DFT results

orthorhombic Nd<sub>2</sub>ZnSi<sub>3</sub> [Imm2, No. 44]
functional: r2SCAN
photon-energy span of the hyperbolic band: 0.00 eV
chroma: 3
perceptual lightness L*: 77
colour coordinate a*: -2
b* component in CIE L*a*b* color space: 3
minimum plasma energy over polarizations: 2.56 eV

orthorhombic bismuth sulfide, spin-paired calculation
functional: r²SCAN+rVV10
average volume per atom: 26.8 A^3/atom
expt.: Bi2S3 (Pnma): volume = 25.11 Å³/atom (diffraction)

monoclinic Ta<sub>2</sub>Te<sub>3</sub> [C2/m, No. 12]
functional: r²SCAN+D4
density: 9.22 g/cm³
energy above the convex hull of competing phases: -22 meV/atom
density of states at the Fermi energy: 0.32 per eV per atom

monoclinic Fe<sub>8</sub>Co<sub>2</sub>Si [C2/m, No. 12], (001) surface plane
functional: r2SCAN
vacuum work function: 4.23 eV

ThOTe [P4/nmm]
functional: HSE06
computed minimum direct energy gap: 1.42 eV
computed band gap including spin-orbit coupling: 1.05 eV
density: 8.51 g/cm³
energy above the convex hull of competing phases: -81 meV/atom
expt.: optical gap = 1.45 eV (at an unstated temperature, by optical absorption, on a single crystal), density = 9.72 g/cm³ (PbFCl type, X-ray density, X-ray diffraction)

cubic calcium nitride hydride [Fd-3m, No. 227], (100) surface plane
functional: r2SCAN
E<sub>vac</sub> − E<sub>VBM</sub>: 3.10 eV

triclinic PdTeCl<sub>2</sub> [P-1, No. 2]
functional: r²SCAN+rVV10
average volume per atom: 24.2 A^3/atom

monoclinic magnesium pyrovanadate [C2/c, No. 15]
functional: HSE06
computed minimum direct energy gap: 4.98 eV
density: 2.95 g/cm³
energy above the convex hull of competing phases: -27 meV/atom
expt.: Mg2V2O7 (triclinic, P-1): density = 3.1 g/cm³ (observed density)

orthorhombic SrAu<sub>2</sub>GeSe<sub>4</sub> [I222, No. 23]
functional: a photodiode's simulation (drift-diffusion, with HSE06's gap and carriers and r²SCAN+rVV10's spectrum)
bandwidth (BW) as a photodiode: 1.98 GHz
product of 3 dB bandwidth and QE: 0.25 GHz
saturation photocurrent per unit area: 488.3 A/cm²
QE at 850 nm: 13 %

orthorhombic TlCuZrSe<sub>3</sub> [Cmcm, No. 63], temperature: 300
functional: Boltzmann equation in the hybrid HSE06
average κ<sub>L</sub> at 300 K (HSE06, BTE): 0.91 W/m·K
HSE06-BTE phonon thermal conductivity at 300 K, minimised over all directions: 0.29 W/m·K
κ<sub>L</sub> anisotropy (max/min) at 300 K from the HSE06 phonon BTE: 4.57
phonon ⟨Γ/ω⟩ at 300 K (HSE06, BTE): 7.52 %
coherence fraction κ<sub>C</sub>/κ<sub>L</sub> at 300 K (HSE06, BTE): 22.89 %
expt.: thermal conductivity = 1.15 W/(m K) (295 K)

CuZn2AlTe4 [I-42m], temperature: 600, bands: hse06, doping: 20
functional: Boltzmann transport at a constant relaxation time (r²SCAN's bands fitted to HSE06's, with spin-orbit coupling)
Seebeck coefficient at 600 K and a hole concentration of 10²⁰ cm⁻³ in the constant relaxation time approximation: 176 μV/K
conductivity effective mass at a hole concentration of 10²⁰ cm⁻³ and 600 K: 0.55 mₑ
Fermi surface complexity factor at 600 K for a hole concentration of 10²⁰ cm⁻³: 1.9
p-type PF_max (600 K, τ = 10 fs): 17.1 μW/(cm K²)
p-type PF_max (best axis, 600 K, τ = 10 fs): 17.2 μW/(cm K²)
best-to-worst-axis S²σ ratio at 600 K, at the hole concentration that maximizes the best-axis S²σ: 1.0

tetragonal CuHg<sub>2</sub>AlTe<sub>4</sub> [I-4, No. 82], temperature: 300, bands: hse06, carriers: electrons, doping: 19
functional: perturbation theory (r²SCAN)
electronic dielectric constant supplied to AMSET: 11.4

zinc-blende InSb [F-43m], temperature: 300
functional: r2SCAN
remark: without scattering by electrons
phonon thermal conductivity κ<sub>ph</sub> in the direction where it is highest, from the Boltzmann equation with r2SCAN at 300 K: 16.03 W/m·K
average lattice thermal conductivity κ<sub>L</sub> at 300 K without isotope scattering (Boltzmann transport equation, r2SCAN): 16.14 W/m·K
lattice thermal conductivity κ<sub>a</sub> at 300 K from r2SCAN BTE calculations: 16.03 W/m·K
lattice thermal conductivity along the b axis at 300 K (BTE, r2SCAN): 16.03 W/m·K
lattice thermal conductivity κ<sub>L</sub> in the c direction at 300 K from the phonon BTE with the r2SCAN functional: 16.03 W/m·K
expt.: thermal conductivity = 18 W/(m K) (1e+17 carriers per cm³, 273 K, n-type), thermal conductivity = 0.16 W/(cm K) (300 K, lattice part, n-type)

monoclinic Sc<sub>4</sub>SbTe<sub>4</sub> [C2/m, No. 12]
functional: Meep, on r²SCAN+rVV10
wire-grid polarizer extinction ratio at 193 nm: 22.7 dB
wire-grid polarizer transmittance at 193 nm: 28 %

trigonal CaCu<sub>2</sub>S<sub>2</sub> [P-3m1, No. 164]
functional: Boltzmann equation in r²SCAN
r2SCAN Boltzmann-equation mean phonon linewidth relative to frequency at 300 K: 9.15 %

monoclinic Fe<sub>5</sub>B<sub>2</sub> [C2/c, No. 15]
functional: r²SCAN+rVV10
average volume per atom: 9.7 A^3/atom

orthorhombic Pd<sub>3</sub>Ag<sub>5</sub> [Cmmm, No. 65]
functional: r²SCAN+rVV10
photon-energy span of the hyperbolic band: 0.00 eV
chroma: 5
perceptual lightness L*: 79
colour coordinate a*: 2
b* component in CIE L*a*b* color space: 5
minimum plasma energy over polarizations: 6.71 eV

Zr3O [R-3c], (11-26) surface
functional: PBEsol
surface energy γ: 2.05 J/m²

tetragonal SrLa<sub>4</sub>Te<sub>5</sub> [I4/mmm, No. 139]
functional: the Boltzmann equation for a metal (r²SCAN, scaled by Ziman's formula, with PBEsol's spin-orbit correction)
phonon contribution to the resistivity at 77 K from Ziman's formula with the r2SCAN functional and any spin-orbit coupling (SOC) correction: 8.13 uOhm cm

orthorhombic BaBiO(BO<sub>3</sub>) [Pnma, No. 62], (201) surface plane
functional: r²SCAN+rVV10
surface energy γ: 0.59 J/m²

HfN [P-6m2]
functional: r2SCAN
formation energy per atom: -1.53 eV atom⁻¹
expt.: HfN (NaCl type, Fm-3m): formation enthalpy = -369.4 kJ/mol

Zn(N3)2 [C2]
functional: G0W0 from r²SCAN
computed E<sub>g</sub>,dir − E<sub>g</sub> (G0W0, no excitonic effects): 0.00 eV

monoclinic Pr<sub>2</sub>RhAu [P2<sub>1</sub>/m, No. 11]
functional: r²SCAN, with independent particles
film k at 365 nm: 2.89
film RI at 365 nm: 1.97

Y2AlTe [Cmcm]
functional: Boltzmann equation in r²SCAN
fractional contribution of intermode tunnelling to κ<sub>ph</sub> at T = 300 K from the phonon Boltzmann equation in r2SCAN: 1.72 %
r2SCAN Boltzmann-equation mean phonon linewidth relative to frequency at 300 K: 0.90 %